{"formula": "orthorhombic Ba3Sr4O7", "sg": "Immm", "xc": "DFT-HSE06", "calculated band gap [eV]": 3.84}
{"formula": "cubic RuSe2 (ruthenium diselenide)", "sg": "Pa-3", "xc": "r2SCAN+rVV10", "calculated band gap [eV]": 0.47, "experiment": "optical gap = 1.0 eV (300 K, direct)"}
{"formula": "monoclinic KCu3S2", "sg": "C2/m", "xc": "r2SCANh", "calculated band gap [eV]": 1.43, "experiment": "band gap = 1.46 eV (powder, UV-vis absorption)"}
{"formula": "monoclinic SrMg7Zn56O64", "sg": "Cm", "xc": "DFT-r2SCAN", "calculated band gap [eV]": 1.54}
{"formula": "tetragonal ordered Mg0.5Hg0.25Cd0.25S", "sg": "P-4m2", "xc": "DFT-HSE06", "calculated band gap [eV]": 2.54}
{"formula": "SbPO2F6", "sg": "P-1", "xc": "DD-r2SCANH with spin-orbit coupling", "calculated band gap [eV]": 10.59}
{"formula": "orthorhombic LiCaAs", "sg": "Pnma", "xc": "HSE06+D3", "calculated band gap [eV]": 1.61}
{"formula": "orthorhombic MgZn2O3", "sg": "Imm2", "xc": "DFT-HSE06", "calculated band gap [eV]": 3.19, "experiment": "MgZn2O3 (alloy, P63mc): band gap = 3.99 eV (film, optical transmission)"}